beta-Ag2MoO4, using the r²SCAN-relaxed structure by r2SCAN with independent particles and HSE06's gap, at long wavelengths -> refractive index 2.19, birefringence 0.000
rocksalt BrNa [Fm-3m] by DFT (LDA) (remark: of the electrons alone, at long wavelengths) -> refractive index 1.75, birefringence 0.000; vs experiment: refractive index = 1.641 (at 589 nm, 298 K)
double perovskite Ca2InNbO6 by DFT (LDA) (remark: of the electrons alone, at long wavelengths) -> refractive index 2.19, birefringence 0.0357
rocksalt SeSr [Fm-3m], based on the r²SCAN-rVV10 crystal structure by DFT-HSE06 (remark: on the structure from r²SCAN+rVV10, of the electrons alone, at long wavelengths) -> refractive index 2.16, birefringence 0.000; vs experiment: refractive index = 2.22 (at 589 nm)
2H-MoSe2 [P63/mmc] by PBE+D3 (remark: of the electrons alone, at long wavelengths) -> refractive index 3.79, birefringence 1.15; vs experiment: refractive index = 4.83 (2H, at 750 nm, Kramers-Kronig reflectivity), size of the birefringence = 1.44 (layered, uniaxial, at 1550 nm, optically negative, spectroscopic ellipsometry)
rocksalt FNa by BLYP (remark: of the electrons alone, at long wavelengths) -> refractive index 1.36, birefringence 0.000; vs experiment: refractive index = 1.326 (single crystal, at 589 nm, 298 K)
rocksalt BaS, based on the r²SCAN-rVV10 crystal structure by r2SCAN with spin-orbit coupling, by independent particles and with the shift to HSE06's gap, at long wavelengths -> refractive index 2.09, birefringence 0.000; vs experiment: refractive index = 2.155 (B1, rock salt, at 589 nm)
Ba3MgTa2O9 [P-3m1], on the r2SCAN structure by r2SCAN with independent particles and HSE06's gap, at 589 nm -> refractive index 2.07, birefringence 0.0192
perovskite F3KMg [Pm-3m] by DFT-PBE (remark: of the electrons alone, at long wavelengths) -> refractive index 1.44, birefringence 0.000; vs experiment: refractive index = 1.404 (powder, at 589 nm, grain immersion)
euclase (AlBeHO5Si) by DFT-PBEsol (remark: of the electrons alone, at long wavelengths) -> refractive index 1.71, birefringence 0.0207; vs experiment: refractive index = 1.66 (euclase, at 589 nm, single value), size of the birefringence = 0.019 (euclase, single crystal, at 589 nm)
α-ILiO3, using the r²SCAN-relaxed structure by r2SCAN with spin-orbit coupling, by independent particles and with the shift to HSE06's gap, at 589 nm -> refractive index 1.97, birefringence 0.231; vs experiment: refractive index = 1.883 (hexagonal, at 633 nm), size of the birefringence = 0.1406 (α, single crystal, at 1060 nm)
MgO5Te2 [Pbcn] by BLYP (remark: of the electrons alone, at long wavelengths) -> refractive index 2.07, birefringence 0.120